PdPtLu2 (Fm-3m) by r2SCAN -> atomic volume 19.9 Å³ per atom
SnHgCuNaSe4 (I-4) by HSE06 -> atomic volume 27.6 Å³ per atom
TiCoCuSn (F-43m) by PBEsol -> atomic volume 14.0 Å³ per atom
ZnSiPSb (Cc), -1.5% biaxial strain parallel to (001) by r2SCAN -> atomic volume 22.4 Å³ per atom
Y2PTe (C2/m) by PET-OMAD-S (machine-learned potential) -> atomic volume 24.8 Å³ per atom
Sn3Si5 (R3m), at 2 GPa by r2SCAN -> atomic volume 24.7 Å³ per atom
wurtzite BeO (P6_3mc), -2% biaxial strain parallel to (10-10) by WC -> atomic volume 6.7 Å³ per atom; vs lab value: unstrained BeO (P63mc): volume = 6.90 Å³/atom (diffraction)
CuTaHf (P4/mmm) by PBEsol -> atomic volume 17.0 Å³ per atom